Computed values

| formula | symmetry | case | functional | remark | top optical phonon [cm⁻¹] | measured |
|---|---|---|---|---|---|---|
| Mn4C2AsCl | P-6m2, hexagonal | - | SevenNet-0 (machine-learned potential) | without LO-TO splitting | 592 | - |
| WSeTe | - | two-dimensional structure | rev-vdW-DF2 | without LO-TO splitting | 274 | - |
| wurtzite ZnO | P63mc | +3% biaxial strain in the (0001) plane, other dimensions held | PET-MAD-S 1.6 (machine-learned potential) | without LO-TO splitting | 504 | unstrained ZnO (P63mc): highest zone-centre phonon 551.7 cm⁻¹ (single crystal, 10 K, inelastic neutron scattering) |
| In2S3 | R-3c | - | BLYP | without LO-TO splitting | 295 | In2S3 (beta, I41/amd): highest zone-centre phonon 368 cm⁻¹ (300 K, Raman) |
| AgRu3 | Pm-3m, cubic | - | DFT (r2SCAN) | doubtful; without LO-TO splitting | 222 | - |
| ordered Sr0.5Ca0.5O | R-3m, rhombohedral | - | MACE-MPA-0 (machine-learned potential) | without LO-TO splitting | 429 | - |
| TiNbN2 | P-6m2, hexagonal | - | DFT (PBE) | without LO-TO splitting | 662 | - |
| TaB | Fm-3m | - | DFT (PBEsol) | without LO-TO splitting | 602 | - |
| Ni2AgAl | Fm-3m, cubic | - | DFT (PBEsol) | without LO-TO splitting | 277 | - |
| sodium iodide (NaI) | Fm-3m, cubic | - | r²SCAN+D3(BJ)-ATM | without LO-TO splitting | 125 | NaI (Fm-3m): highest zone-centre phonon 115 cm⁻¹ (film, far-infrared transmission) |
| InBCO | - | two-dimensional structure | PET-OMat-S (machine-learned potential) | without LO-TO splitting | 771 | - |
| Ca2ZrTiO6 | Pmm2 | - | MACE-MPA-0 (machine-learned potential) | without LO-TO splitting | 731 | - |
| IrNi2Si6 | P-3m1, trigonal | - | SevenNet-0 (machine-learned potential) | without LO-TO splitting | 353 | - |
| NbSSe | - | two-dimensional structure, -0.75% in-plane biaxial strain | DFT (PBE) | without LO-TO splitting | 367 | - |
| NiCuAl2 | P4/mmm | -1% biaxial strain in the (100) plane | MACE-MPA-0 (machine-learned potential) | without LO-TO splitting | 336 | - |
| L12 VRh3 | - | - | DFT (r2SCAN) | without LO-TO splitting | 232 | - |
| ordered Sn1.5Ge0.5C | P3m1, trigonal | - | PET-OMAD-S (machine-learned potential) | without LO-TO splitting | 624 | - |
| CsCl-type YRh | - | P = 2 GPa | SevenNet-l3i5 (machine-learned potential) | without LO-TO splitting | 131 | - |
| 4H-carborundum | - | - | GFN1-xTB (tight binding) | without LO-TO splitting | 759 | SiC (3-layer polytype, F-43m): highest zone-centre phonon 795 cm⁻¹ (Raman) |
| pyrite-type ruthenium ditelluride | - | (001) biaxial strain, ε = +3% | DFT (PBE) | without LO-TO splitting | 213 | unstrained RuTe2 (Pa-3): highest zone-centre phonon 247 cm⁻¹ (single crystal, 80 K, far-infrared reflectance peak) |
| Ge3Si | P-6m2 | +1% uniaxial strain along [0001] | Tersoff (force field) | without LO-TO splitting | 489 | - |
| yttrium(III) chloride (YCl3) | - | two-dimensional structure | DFT (r2SCAN) | without LO-TO splitting | 312 | - |
| ScIrPd | Imma, orthorhombic | - | MACE-MPA-0 (machine-learned potential) | without LO-TO splitting | 247 | - |
| Sc3CdC | Pm-3m | - | PET-MAD-S 1.6 (machine-learned potential) | without LO-TO splitting | 461 | - |